rhombohedral perovskite AlLaO3, ε_biax = +3% in the (11-20) plane, all other strains zero | LDA | computed smallest direct gap: 3.537 eV; vs observed: unstrained AlLaO3 (perovskite, R-3c): band gap 5.6 eV
tetragonal ordered ZrGe0.5Si0.5O4 (I-4, no. 82), -3.6% [001] uniaxial strain | LDA | computed smallest direct gap: 4.030 eV
rhombohedral ScIn3O6 (R3, no. 146) | MS2 | computed smallest direct gap: 2.267 eV
tetragonal Nb2O5 (I4/mmm, no. 139), pressure: 7.5 GPa | HSE06@PBE | computed smallest direct gap: 3.046 eV; vs observed: Nb2O5 (orthorhombic T-phase, Pbam) at ambient pressure: band gap 3.42 eV (powder, UV-vis spectroscopy)
rhombohedral CaCN2 (R-3m, no. 166) | optB88-vdW | computed smallest direct gap: 4.326 eV
PtSn2S5Se, isolated sheet | PBE | computed smallest direct gap: 1.972 eV
tetragonal AlAgTe2 (I-42d, no. 122), with the lattice vectors of AgGaTe2 | HSE06@PBE | computed smallest direct gap: 2.000 eV; vs observed: unstrained AlAgTe2 (chalcopyrite, I-42d): band gap 2.27 eV (direct)
rhombohedral ordered In0.5Al0.5Sb (R3m, no. 160), -3% strain along the [0001] axis, no transverse cell relaxation | PBE | computed smallest direct gap: 0.453 eV
ilmenite-type SnCdO3, (11-20) in-plane biaxial strain of +3% | PBE+D3 | computed smallest direct gap: 1.007 eV; vs observed: unstrained SnCdO3 (ilmenite, R-3): band gap 3.07 eV
rhombohedral AlYO3 (R-3c, no. 167) | HSE06 | computed smallest direct gap: 6.803 eV
tetragonal Ti2PbBaO6 (P4/mmm, no. 123) | PBE | computed smallest direct gap: 1.978 eV
cubic BN (F-43m, no. 216) | r²SCAN+rVV10 | computed smallest direct gap: 9.535 eV; vs observed: BN (hexagonal (h-BN), P63/mmc): smallest direct gap 6.4 eV (film, 300 K, photocurrent spectroscopy)